Computed values

Formula & Space group & System & Theory & Result & experiment \\
\hline
Rb$_{5}$AgO$_{2}$Te & P4/mmm, no. 123 & - & HISS & calculated E$_{g}$^dir 2.981 eV & - \\
Pb$_{4}$Cd$_{2}$Se$_{5}$Te & P-3m1, no. 164 & - & HSE12 & calculated E$_{g}$^dir 1.088 eV & - \\
TiSi$_{3}$C$_{4}$ & Amm2, no. 38 & +0.75% uniaxial strain along [010] & GLLB-SC & calculated E$_{g}$^dir 2.704 eV & - \\
Zn$_{2}$HgSe$_{2}$Te & Cm, no. 8 & +2.25% shear strain between [100] and [010] & HSE06 & calculated E$_{g}$^dir 0.271 eV; strain energy 1.448 meV atom⁻¹; shear stress τ 0.681 GPa & - \\
InS & R3m & on the lattice of InSe & r2SCAN+D4 & calculated E$_{g}$^dir 0.892 eV & unstrained InS (β, orthorhombic): smallest direct gap 2.58 eV \\
YSH & P6$_{3}$/mmc, no. 194 & +1% biaxial strain in the (11-20) plane & SCAN0 & calculated E$_{g}$^dir 3.934 eV; strain energy 1.550 meV atom⁻¹; direction-averaged in-plane stress σ$_{ip}$ (positive for tension) 2.137 GPa & - \\
ordered Mg$_{0.5}$Zn$_{0.5}$O & P6$_{3}$mc, no. 186 & at 1.5 GPa & TPSSh & calculated E$_{g}$^dir 2.701 eV & Mg0.5Zn0.5O (alloy, P63mc): band gap 4.5 eV (film) \\
LaS2 & C2/m & on the lattice of LaSe2 & HSE06 & calculated E$_{g}$^dir 3.344 eV & - \\
Na$_{2}$Sc$_{2}$S$_{3}$Te & C2, no. 5 & on the lattice of Na2Al2S3Te & HSE06 & calculated E$_{g}$^dir 3.419 eV & - \\
Ga$_{3}$AlAsSb$_{3}$ & Pmm2, no. 25 & -2.4% biaxial strain in the (100) plane & r2SCAN & calculated E$_{g}$^dir 0.778 eV & - \\
magnesium titanium oxide (Mg$_{2}$TiO$_{4}$) & Pbam, no. 55 & - & BLYP & calculated E$_{g}$^dir 2.645 eV & - \\
CsScSe2 & R3m & - & r2SCAN & calculated E$_{g}$^dir 2.252 eV & - \\
ZrAuAl intermetallic & F-43m, no. 216 & +2% biaxial strain in the (001) plane & HSE12 & calculated E$_{g}$^dir 0.850 eV & - \\
MgAg$_{2}$GeSe$_{4}$ & I-42m, no. 121 & - & r2SCAN & calculated E$_{g}$^dir 0.598 eV & - \\
yttrium scandium gallium nitride (YSc$_{2}$Ga$_{2}$N$_{5}$) & I4/mmm, no. 139 & - & r2SCAN & calculated E$_{g}$^dir 0.507 eV & - \\
AlIn$_{3}$S$_{2}$Se$_{4}$ & Cm, no. 8 & - & HSE06 & calculated E$_{g}$^dir 2.306 eV & - \\
F & Cmce, no. 64 & at 3 GPa & HSE06+D3 & calculated E$_{g}$^dir 6.351 eV & - \\
ordered CaSe$_{0.5}$Te$_{0.5}$ & R3m, no. 160 & - & HSE06 & calculated E$_{g}$^dir 3.125 eV & - \\
ordered InTe$_{0.5}$S$_{0.5}$ & Pmn2$_{1}$, no. 31 & - & HSE06 & calculated E$_{g}$^dir 1.948 eV & - \\
rubidium thallium selenide (RbTlSe) & R3m, no. 160 & on the lattice of RbTlS & HSE06 & calculated E$_{g}$^dir 2.059 eV & - \\
HfPb2GeO8 & Imm2 & - & LAK & calculated E$_{g}$^dir 0.797 eV & - \\
Ca$_{2}$OTe & P4/nmm, no. 129 & - & MS-B86bl & calculated E$_{g}$^dir 2.284 eV & - \\
luzonite-type In$_{0.25}$Ga$_{0.75}$N & - & +2% uniaxial strain along [110] & CAM-B3LYP & calculated E$_{g}$^dir 4.919 eV & In0.25Ga0.75N (alloy, P63mc): band gap 2.55 eV (film, 105 nm, 295 K, optical transmission) \\
Y$_{2}$B$_{2}$O$_{4}$SeS & Cm, no. 8 & - & DD-PBE0+SOC & calculated E$_{g}$^dir 4.883 eV & - \\